First-principles data

Na2TaNbO6 (space group No. 123) by MACE-MPA-0 (machine-learned potential) -> shear modulus (Hill average) 99.75 GPa, Young's modulus (Hill average) 253.1 GPa, elastic constant C11 307.6 GPa, elastic constant C12 162.3 GPa, elastic constant C13 77.02 GPa, elastic constant C33 392.4 GPa
GaAlNAs(11-20) (space group No. 160), thickness t = 5.3 Å by DFT (PBE) -> ionization energy 4.81 eV
hcp copper(0001), thickness t = 12.6 Å by PW91 -> calculated band gap 0.00 eV; vs measured: bulk Cu (Fm-3m): band gap = 0 eV (a metal, no gap)
PdNiGe2(110) (space group No. 25), thickness t = 9.7 Å by DFT (LDA) -> work function 4.93 eV
SnPbSi3Ge5 (space group No. 1) by DFT (PBEsol) -> energy of mixing from Sn2Si3Ge5 and Pb2Si3Ge5 in the C2 structure 0.850 meV/atom
HfSe2 (hafnium diselenide) (space group No. 194), sheet, 4L by DFT (LDA) -> density of states within about 0.2 eV of the Fermi level 0.154 states/eV per atom
TiMoS2Se2 (space group No. 156), neutral vacant S site (Va_{S}) (next to 3 Ti), 24-site supercell, all Δμ = 0 relative to the elemental phases by MACE-MPA-0 (machine-learned potential) (remark: doubtful: it includes the strain energy of another functional's geometry) -> formation energy 2.07 eV
4H-PbI2 (space group P63mc), sheet, 1 layer by DFT (LDA) -> ionization energy 6.58 eV